Computed values

roquesite (CuInS₂); HSEsol; calculated energy band gap: 1.11 eV; vs lab value: band gap 1.55 eV (chalcopyrite, single crystal, 4.2 K, photoluminescence)
Al2SSe2 [Cm]; optB88-vdW (remark: doubtful: it includes the strain energy of another functional's geometry); enthalpy of formation: -1.04 eV atom⁻¹
ZrNbF6 [Fm-3m]; SevenNet-l3i5 (machine-learned potential); cell volume per atom: 19.1 Å³/atom
RhAg₅ [P4/mmm]; DFT (PBEsol); mean density of states in a window of roughly ±0.2 eV centred on E_F: 0.699 states/eV per atom; spin polarisation near the Fermi level: -23.60 %; G_VRH: 42.75 GPa; Hill-averaged Young's modulus: 116.2 GPa; elastic modulus C11: 207.6 GPa; elastic modulus C12: 86.21 GPa
AuCu3-type YTl₃ [Pm-3m]; DFT (PBEsol); cell volume per atom: 25.5 Å³/atom; vs lab value: volume 25.71 Å³/atom (diffraction)
Al₄PNSb₂ [P-4m2]; MS2; calculated energy band gap: 0.00 eV
RuIr₂ [P-3m1]; optB88-vdW; mean density of states in a window of roughly ±0.2 eV centred on E_F: 0.917 states/eV per atom; avg. Fermi velocity v_F: 6.422 10⁵ m/s
Ca₃MgO₄ [Cmmm], uniaxial strain ε = +0.8% along [001]; rigid-ion Morse (force field); cell volume per atom: 12.7 Å³/atom
AgCu2Sn [Amm2]; DFT (PBEsol); mean density of states in a window of roughly ±0.2 eV centred on E_F: 0.262 states/eV per atom; G_VRH: 36.36 GPa; Hill-averaged Young's modulus: 98.71 GPa; Poisson's ratio (Voigt–Reuss–Hill average): 0.358; longitudinal sound speed in the polycrystalline material: 4.148 km s⁻¹; transverse acoustic velocity v_T in polycrystalline form: 1.953 km s⁻¹
Ni₂Ag₅ [C2/m]; HSE06 hybrid DFT; calculated energy band gap: 0.00 eV
NbIr₂Pt [P4/mmm]; r2SCAN meta-GGA; crystal density: 18.53 g cm⁻³; avg. NN distance r_NN: 2.761 angstrom; mean Ir–neighbor distance (12 nearest neighbors): 2.773 angstrom; mean Pt–neighbor distance (12 nearest neighbors): 2.773 angstrom
W4GeSi7 [Pmm2]; SevenNet-l3i5 (machine-learned potential); cell volume per atom: 13.9 Å³/atom
argyrodite Li₆PO₅Cl; r2SCAN meta-GGA; unit-cell edge length a: 8.207 angstrom; crystal density: 2.260 g cm⁻³; avg. NN distance r_NN: 1.848 angstrom; vs lab value: a = 8.223 Å (X-ray diffraction)
hexagonal close-packed Ni; HSE12; mean density of states in a window of roughly ±0.2 eV centred on E_F: 0.276 states/eV per atom; spin polarisation near the Fermi level: -18.31 %; largest single-site spin moment (m_max): 1.002 μB; vs lab value: Ni (Fm-3m): ordered moment 0.6 μB (for Ni, reduced to saturation at 0 K)
LaCuGa₂ [R-3m]; PET-OMAD-S (machine-learned potential) (remark: without LO-TO splitting); highest optical phonon frequency at Γ: 208 cm-1
ordered SrLuCuSe₁.₅S₁.₅ [Cm], uniaxial strain ε = +3% along [010]; r2SCAN meta-GGA; unit-cell edge length a: 13.13 angstrom; b lattice parameter: 4.080 angstrom; lattice constant c: 10.21 angstrom; crystal density: 5.986 g cm⁻³; avg. NN distance r_NN: 2.540 angstrom; shortest bond length from Lu to its first coordination sphere: 2.673 angstrom
In₄BSb₅ [R3m]; DFT (PBEsol); cell volume per atom: 31.2 Å³/atom
Sc3Au2Zn [P4/mmm]; MS-PBEl; enthalpy of formation: -0.77 eV atom⁻¹
Pd₅AuIn₂ [I4/mmm]; PET-OMAD-S (machine-learned potential); lowest Γ-point phonon frequency excluding acoustic modes (imaginary reported as negative): 61.78 cm-1
Mg3MoP4 [Pmn21]; B1WC; calculated energy band gap: 1.43 eV
La₂AuZnSi₂ [P-6m2]; vdW-DF-C09; lowest Γ-point phonon frequency excluding acoustic modes (imaginary reported as negative): 35.53 cm-1
Ta₄Nb₄Ni₃Pd [I4mm]; DFT (PBEsol); enthalpy of formation: -0.17 eV atom⁻¹
ordered Ba₀.₂₅Ca₀.₇₅ZnGe [C2/m]; PET-OMat-S (machine-learned potential); cell volume per atom: 23.7 Å³/atom
In₃ScO₆ [R-3], using the Y₃ScO₆ cell parameters; HSE06 hybrid DFT; calculated energy band gap: 2.80 eV
ScSbCr₂O₆ [R3]; HSE06 hybrid DFT (remark: not the ground state); calculated energy band gap: 2.83 eV
SrMg₃SnN₄ [Cm], +2.25% (001) biaxial strain, out-of-plane dimension fixed; evGW@r²SCAN; calculated E_g (direct): 2.352 eV
Cs₂KMoBr₆ [Fm-3m]; BEEF-vdW; calculated energy band gap: 1.82 eV
CdGa₂Se₄ [P-42m]; HSE06 hybrid DFT; calculated E_g (direct): 1.999 eV; vs lab value: CdGa2Se4 (thiogallate, I-4): smallest direct gap 2.32 eV (300 K, allowed transition, optical)
N [P6₃/mmc], uniaxial strain ε = +4.5% along [11-20]; PET-OMAD-S+D3(BJ) (machine-learned potential) (remark: doubtful: it relaxed to a cell whose proportions differ from the given one's by over 8%; without LO-TO splitting); highest optical phonon frequency at Γ: 2393 cm-1; vs lab value: unstrained N2 (Pa-3): highest zone-centre phonon 2328 cm⁻¹ (Raman)
Fe3MoAl2 [P3m1]; EAM (force field); B_0: 126 GPa
ordered Ga₀.₂₅Al₀.₇₅N [P3m1], under 10 GPa; r2SCAN meta-GGA; cell volume per atom: 10.2 Å³/atom
3R-MoSe2 [R3m], -3% uniaxial strain along [11-20]; HSE06+D3; unit-cell edge length a: 3.257 angstrom; lattice constant c: 19.75 angstrom; crystal density: 7.102 g cm⁻³; avg. NN distance r_NN: 2.490 angstrom; shortest bond length from Se to its first coordination sphere: 2.490 angstrom; longest Se bond length in the first coordination shell: 2.515 angstrom; vs lab value: unstrained MoSe2 (3-layer polytype, R3m): a = 3.292, c = 19.392 Å (powder); unstrained MoSe2 (hexagonal, P63/mmc): density 6.9 g/cm³ (298 K)